{"formula": "C6H9N3OS", "sg": "P21/c", "xc": "DFT (r2SCAN)", "electronic band gap at the r2SCAN level without SOC [eV]": 3.48}
{"formula": "monoclinic InLaO3", "sg": "No. 11", "xc": "DFT (r2SCAN)", "electronic band gap at the r2SCAN level without SOC [eV]": 2.90}
{"formula": "monoclinic CdH6Li2Ru", "sg": "No. 8", "xc": "DFT (r2SCAN)", "electronic band gap at the r2SCAN level without SOC [eV]": 2.81}
{"formula": "tetragonal ILaO", "sg": "No. 129", "xc": "DFT (r2SCAN)", "electronic band gap at the r2SCAN level without SOC [eV]": 3.75, "expt.": "band gap 4.82 eV (powder, diffuse reflectance)"}
{"formula": "rhombohedral Na4O8Rh3Tl", "sg": "No. 166", "xc": "DFT (r2SCAN)", "electronic band gap at the r2SCAN level without SOC [eV]": 1.63}
{"formula": "monoclinic Cl7CsHg3", "sg": "No. 12", "xc": "DFT (r2SCAN)", "electronic band gap at the r2SCAN level without SOC [eV]": 2.65}
{"formula": "monoclinic K3PaSn2Te6", "sg": "No. 12", "xc": "DFT (r2SCAN)", "electronic band gap at the r2SCAN level without SOC [eV]": 0.93}
{"formula": "cubic CoGeTcTi", "sg": "No. 216", "xc": "DFT (r2SCAN)", "electronic band gap at the r2SCAN level without SOC [eV]": 0.14}
{"formula": "monoclinic Rb2Pt(H2O2)(CN)4", "sg": "No. 15", "xc": "DFT (r2SCAN)", "electronic band gap at the r2SCAN level without SOC [eV]": 1.88}
{"formula": "cubic Br6LiRb2Sb", "sg": "No. 225", "xc": "DFT (r2SCAN)", "electronic band gap at the r2SCAN level without SOC [eV]": 2.61}
{"formula": "triclinic C16H15N3O5", "sg": "No. 2", "xc": "DFT (r2SCAN)", "electronic band gap at the r2SCAN level without SOC [eV]": 1.70}
{"formula": "monoclinic Cu2O7Sr4", "sg": "No. 14", "xc": "DFT (r2SCAN)", "electronic band gap at the r2SCAN level without SOC [eV]": 1.09}
{"formula": "monoclinic Ag2CO3", "sg": "No. 15", "xc": "DFT (r2SCAN)", "electronic band gap at the r2SCAN level without SOC [eV]": 0.94, "expt.": "Ag2CO3 (monoclinic, P21/m): band gap 2.5 eV"}
{"formula": "orthorhombic Cu3RbS5Y2", "sg": "No. 63", "xc": "DFT (r2SCAN)", "electronic band gap at the r2SCAN level without SOC [eV]": 1.72}
{"formula": "trigonal CdCuNaS2", "sg": "No. 156", "xc": "DFT (r2SCAN)", "electronic band gap at the r2SCAN level without SOC [eV]": 0.44}
{"formula": "monoclinic Na2O3Se", "sg": "No. 14", "xc": "DFT (r2SCAN)", "electronic band gap at the r2SCAN level without SOC [eV]": 4.76}
{"formula": "tetragonal AgO2PoRb5", "sg": "No. 123", "xc": "DFT (r2SCAN)", "electronic band gap at the r2SCAN level without SOC [eV]": 1.44}
{"formula": "orthorhombic Ba2OSe3Zr", "sg": "No. 71", "xc": "DFT (r2SCAN)", "electronic band gap at the r2SCAN level without SOC [eV]": 1.25}
{"formula": "trigonal Cs2GaH6Mn", "sg": "No. 164", "xc": "DFT (r2SCAN)", "electronic band gap at the r2SCAN level without SOC [eV]": 1.67}
{"formula": "tungsten bronze K2LaO15Ta5", "xc": "DFT (r2SCAN)", "electronic band gap at the r2SCAN level without SOC [eV]": 3.10}
{"formula": "orthorhombic Ba2BiCsO5", "sg": "No. 71", "xc": "DFT (r2SCAN)", "electronic band gap at the r2SCAN level without SOC [eV]": 1.90}
{"formula": "orthorhombic HINa2O4", "sg": "No. 31", "xc": "DFT (r2SCAN)", "electronic band gap at the r2SCAN level without SOC [eV]": 4.09}
{"formula": "trigonal FIrSe2", "sg": "No. 156", "xc": "DFT (r2SCAN)", "electronic band gap at the r2SCAN level without SOC [eV]": 1.31}
{"formula": "triclinic C14H14FNO2", "sg": "No. 2", "xc": "DFT (r2SCAN)", "electronic band gap at the r2SCAN level without SOC [eV]": 4.25}